Computed values

Within optB88-vdW, La3Fe6Si2Ge (C2/m) is found to have a density of states within about 0.4 eV of the Fermi level of 0.844 states/eV per atom, a spin polarisation near the Fermi level of -11.03 % and a largest spin moment on one atom of 1.490 μB. ordered Mg0.4Cd0.2Zn0.4S (I-4m2) (-1.5% equibiaxial strain in (001)) was studied in DFT-LDA, where its volume equals 21.1 Å³ per atom. Within TPSS, Al2N3Sc (I-4m2) is found to have an electron effective mass of 0.46 electron masses. rutile O2Ti was studied in MACE-MPA-0+D3(BJ) (machine-learned potential), where its volume equals 10.5 Å³ per atom. In the lab, O2Ti (P42/mnm) shows a volume of 10.41 Å³/atom (diffraction). Within r2SCAN meta-GGA, AlIrLi2O4 (P2/m) (+2% equibiaxial strain in (100)) is found to have a lowest optical phonon at the zone centre (negative if imaginary) of 109.5 cm⁻¹, a mean electronic relative permittivity of 4.204 and a long-wavelength refractive index (mean over directions) of 2.050. SrNiBr6 (R-3m) (on the lattice of RaNiBr6) was studied in rSCAN, where its density of states within about 0.2 eV of the Fermi level equals 0.364 states/eV per atom. FeTe (P63/mmc) was studied in r2SCAN+SOC, where its density of states within about 0.2 eV of the Fermi level equals 0.886 states/eV per atom, its largest spin moment on one atom equals 2.850 μB and its largest orbital moment on one atom, in size equals 0.055 μB. Experiment gives FeTe (P4/nmm) an ordered moment of 2.3 μB (for Fe, approximate). AgCuAl4 (R-3m) (on the lattice of RuCuAl4) was studied in r2SCAN meta-GGA, where its density of states within about 0.2 eV of the Fermi level equals 0.264 states/eV per atom, its Drude plasma energy (mean over directions) equals 7.768 eV, its Drude plasma energy (in the basal plane) equals 7.935 eV, its Drude plasma energy (along c) equals 7.422 eV, its resistivity times mean free path, ρλ (mean over directions) equals 9.845 10⁻¹⁶ Ω m² and its resistivity times mean free path, ρλ (in the basal plane) equals 9.407 10⁻¹⁶ Ω m². half-Heusler GePdTi was studied in DFT-LDA, where its hole mass (harmonic mean over directions) equals 0.841 m_e. Bi2MgO6 (C2/m) was studied in DFT (PBEsol), where its volume equals 14.2 Å³ per atom. ordered Mg1.5Zn0.5GeO4 (R-3m) was studied in r2SCAN meta-GGA, where its computed band gap equals 3.18 eV. ClNaO2 (Cmcm) was studied in DFT-LDA, where its mean electronic relative permittivity equals 2.751 and its long-wavelength refractive index (mean over directions) equals 1.659. AsGa5InNP4 (R3) was studied in HSE06 hybrid DFT, where its volume equals 19.8 Å³ per atom. Within HSE06 hybrid DFT, Al4GaN3O3 (Pmm2) is found to have a longitudinal speed of sound in a polycrystal of 8.024 km/s, a transverse speed of sound in a polycrystal of 4.448 km/s and an elastic Debye temperature of 653.1 K. Within HISS+SOC, LaCu2InO4 (P-3m1) (-1.5% biaxial strain in the (0001) plane) (remark: without LO-TO splitting) is found to have a highest zone-center phonon of 738 cm⁻¹. Ca3Ni2O5 (Immm) was studied in r2SCAN+rVV10, where its density of states within about 0.2 eV of the Fermi level equals 0.233 states/eV per atom and its largest spin moment on one atom equals 0.000 μB. Within r2SCAN+D3(BJ), In3Ga3SSe5 (Cm) (+1.5% biaxial strain in the (001) plane) is found to have an energy relative to the unstrained cell of 2.076 meV/atom and a mean in-plane stress, positive in tension of 0.806 GPa. CsSrInI6 (P312) was studied in r2SCAN meta-GGA, where its volume equals 53.4 Å³ per atom. Within PET-MAD-S 1.6 (machine-learned potential), CN2Nb2V (I4/mmm) is found to have a volume of 10.5 Å³ per atom. Within HISS+SOC, AgHgInS3 (Cm) is found to have an electron effective mass of 0.15 electron masses. Within HSE06 hybrid DFT, TcPd2PtO6 (Cmmm) is found to have a volume of 11.0 Å³ per atom. AgAuPd (I4mm) was studied in LAK, where its volume equals 18.2 Å³ per atom. CrSi4W (F222) was studied in DFT (PBEsol), where its density of states within about 0.4 eV of the Fermi level equals 0.308 states/eV per atom and its highest zone-centre vibration of the computed cell equals 472.4 cm⁻¹. Within HISS, S2Se2TiZn2 (Fmm2) is found to have a volume of 23.5 Å³ per atom.